Simulation summary

crystal & space group & observed & functional & remark & result \\
\hline
GaGeS & R$\bar{3}$m, no. 166 & - & r²SCAN+rVV10 & - & calculated least direct gap 0.40 eV \\
C$_{7}$H$_{3}$NF$_{2}$ & P$\bar{1}$, no. 2 & - & HSE & - & calculated least direct gap 4.58 eV; calculated band gap with spin-orbit coupling 4.48 eV \\
tetragonal NbCeO$_{4}$ & - & NbCeO4 (monoclinic fergusonite, C2/c): band gap = 3.25 eV (powder, 300 K, diffuse reflectance) & HSE & - & calculated least direct gap 3.36 eV \\
SnScCuS$_{3}$ & Pnma, no. 62 & - & HSE & - & calculated least direct gap 2.43 eV; calculated band gap with spin-orbit coupling 2.37 eV; calculated least direct gap with spin-orbit coupling 2.42 eV \\
MnSrBaSe$_{3}$ & Cmcm, no. 63 & - & HSE & - & calculated least direct gap 2.66 eV \\
C$_{8}$H$_{10}$Br$_{2}$MnN$_{4}$O$_{2}$ & C2/c, no. 15 & - & HSE & - & calculated least direct gap 2.75 eV \\
Cr$_{4}$MnMgSe$_{8}$ & F$\bar{4}$3m, no. 216 & - & HSE & - & calculated least direct gap 1.91 eV \\
Na$_2$Ga$_2$Te$_3$S & C2, no. 5 & - & HSE & - & calculated least direct gap 2.61 eV; calculated band gap with spin-orbit coupling 2.47 eV; calculated least direct gap with spin-orbit coupling 2.47 eV \\
FeNa$_{4}$KO$_{4}$ & Pbca, no. 61 & - & HSE & - & calculated least direct gap 3.59 eV \\
V$_{2}$HfNa$_{3}$S$_{6}$ & C2/m, no. 12 & - & HSE & - & calculated least direct gap 1.11 eV \\
LiNd4AuO8 & Cmmm & - & HSE & 4f levels left out & calculated least direct gap 3.46 eV; calculated band gap with spin-orbit coupling 3.46 eV; calculated least direct gap with spin-orbit coupling 3.46 eV \\
CsCuTiSe3 & P21/m & - & HSE & - & calculated least direct gap 0.82 eV; calculated band gap with spin-orbit coupling 0.69 eV; calculated least direct gap with spin-orbit coupling 0.79 eV \\